Calculated properties

| compound | space group | case | method | remark | result | lab value |
|---|---|---|---|---|---|---|
| Cs4TlNbBr12 | R-3m | - | LDA | doubtful | electron effective mass 2.12 m₀ | - |
| BiSbSe2Te | - | sheet, +2.25% biaxial strain in its plane | LDA | - | E(ε) − E(0) 7.437 meV/atom; average in-plane stress σ_2D (+ tensile, − compressive) 1.759 N/m | - |
| SnSe (tin selenide) | - | isolated sheet | HSE03 | doubtful: the k-points may have missed a band edge, or a crossing of bands | computed bandgap energy 1.09 eV | - |
| ordered NiGe0.25Si0.75 | Pm, No. 6 | +1% biaxial strain in the (001) plane | r²SCAN | - | D(E) averaged from about 0.2 eV below to about 0.2 eV above E_F 0.253 states/eV per atom | - |
| ordered ZnSe0.5Te0.5 | P3m1, No. 156 | - | PET-OMat-S (machine-learned potential) | - | G_VRH 22.56 GPa; VRH-averaged elastic modulus E 58.28 GPa; elastic constant C11 79.09 GPa; elastic constant C12 35.64 GPa; elastic constant C13 23.86 GPa; elastic constant C33 94.58 GPa | - |
| FeCo4 | C2/m, No. 12 | +2% uniaxial strain along [100] | GGA-PBEsol | - | first-shell Fe bond distance (max.) 2.508 Å; average Poisson strain -0.498 % | - |
| h-boron nitride | P63/mmc, No. 194 | - | SevenNet-l3i5 (machine-learned potential) | doubtful: it includes the strain energy of another functional's geometry | formation energy from the elements -1.30 eV atom⁻¹ | formation enthalpy -254.4 kJ/mol (hexagonal, 298 K) |
| PtZn3SiS2 | R-3m, No. 166 | - | PET-OMat-S (machine-learned potential) | - | formation energy from the elements 0.13 eV atom⁻¹ | - |
| spinel CuRh2Se4 | - | +1.6% biaxial strain in the (001) plane | MACE-MPA-0 (machine-learned potential) | - | volume per atom 20.5 Å3/atom | - |
| CsMgBiH6 | P3m1, No. 156 | - | GW (G0W0@PBE) | - | computed E_g (direct) 4.975 eV | - |
| ZrV3O8 | C2/m, No. 12 | -3% uniaxial strain along [010], other dimensions held | GGA-PBE | - | net magnetization 0.25 μB per atom | - |
| V2CrO6 | I-42m, No. 121 | - | GGA-PBE | - | crystal density 4.483 g/cc; mean nearest-neighbor separation 1.832 Å; lattice parameter a 3.686 Å; lattice parameter c 13.62 Å; average nearest-neighbor distance at the 6-coordinate V site 2.006 Å | - |
| InAgF2Cl2 | P4mm, No. 99 | at 3 GPa | PBE+D3(BJ) | - | lattice parameter a 3.654 Å; lattice parameter c 7.464 Å; crystal density 5.524 g/cc; mean nearest-neighbor separation 2.415 Å; shortest F–neighbor distance in the first coordination shell 2.120 Å; first-shell F bond distance (max.) 2.120 Å | - |
| InS (indium monosulfide) | I4/mcm, No. 140 | - | GGA-PBE | - | volume per atom 26.3 Å3/atom | InS (Pnnm): volume 23.29 Å³/atom (diffraction) |
| Hf2Si3C3Sn2 | R3m, No. 160 | on the lattice of Ge2Si3C3Sn2 | LDA | - | D(E) averaged from about 0.2 eV below to about 0.2 eV above E_F 0.273 states/eV per atom | - |
| CaRh2O4 | Fd-3m, No. 227 | +4.5% shear strain between [001] and [110] | GGA-PBE | - | E(ε) − E(0) 4.802 meV/atom; shearing stress (τ) 2.684 GPa | - |
| PbSnSe2 | Pmm2 | - | LDA | - | computed bandgap energy 0.00 eV | - |
| SiO2 (silica) | Fddd, No. 70 | +2.4% uniaxial strain along [001] | SevenNet-l3i5 (machine-learned potential) | - | E(ε) − E(0) 2.302 meV/atom; σ_uniaxial (tensile > 0) 2.294 GPa | - |
| ilmenite-type manganese metastannate | - | - | GGA-PBE | - | net magnetization 0.00 μB per atom | - |
| TiNbC2 | P4/mmm, No. 123 | - | r²SCAN | - | D(E) averaged from about 0.2 eV below to about 0.2 eV above E_F 0.304 states/eV per atom; ⟨v_F⟩ 6.617 10⁵ m/s | - |
| Na4SiCO6 | C2, No. 5 | at 8 GPa | GGA-PBE | - | volume per atom 12.0 Å3/atom | - |
| MgAgAs-type ScAuSn | - | -1.5% uniaxial strain along [001] | r²SCAN | - | lowest zone-centre optic mode frequency (negative when imaginary) 151.3 cm⁻¹ | - |
| CoAl (cobalt aluminide) | P213, No. 198 | - | MACE-MPA-0 (machine-learned potential) | - | volume per atom 12.1 Å3/atom | - |
| Pb2TiNbO6 | P4/mmm, No. 123 | +1.5% shear strain between [100] and [001] | GGA-PBEsol | - | D(E) averaged from about 0.2 eV below to about 0.2 eV above E_F 0.239 states/eV per atom | - |
| SnS2 (tin disulfide) | - | isolated sheet | GGA-PBE | - | E_vac − E_CBM 5.24 eV | - |
| LiCoGa2 | Fm-3m, No. 225 | - | r²SCAN | - | volume per atom 12.3 Å3/atom | - |
| NaBO2 (sodium metaborate) | P21/c, No. 14 | - | SevenNet-l3i5 (machine-learned potential) | - | B_0 38 GPa | - |
| IrNiGe2 | Pmn21 | - | GGA-PBEsol | - | formation energy from the elements -0.39 eV atom⁻¹ | - |
| B2NP | R3m, No. 160 | +2% biaxial strain in the (0001) plane | GGA-PBE | - | lattice parameter a 2.973 Å; lattice parameter c 14.40 Å; crystal density 3.010 g/cc; mean nearest-neighbor separation 1.708 Å; shortest N–neighbor distance in the first coordination shell 1.585 Å; first-shell N bond distance (max.) 1.787 Å | - |
| TaCo2Al | P4/mmm, No. 123 | - | GGA-PBE | - | Debye temperature from elastic constants 416.1 K | - |
| ordered RuGe0.25Si0.75 | R3, No. 146 | - | PET-OMat-S (machine-learned potential) | - | elastic constant C44 74.12 GPa; Poisson's ratio (Hill) 0.307; polycrystalline P-wave velocity 5.881 km/s; polycrystalline transverse sound velocity 3.103 km/s; Debye temperature from elastic constants 432.5 K | - |
| Ba2Co2CrF12 | P-1, No. 2 | - | PBE+U | - | volume per atom 14.1 Å3/atom | - |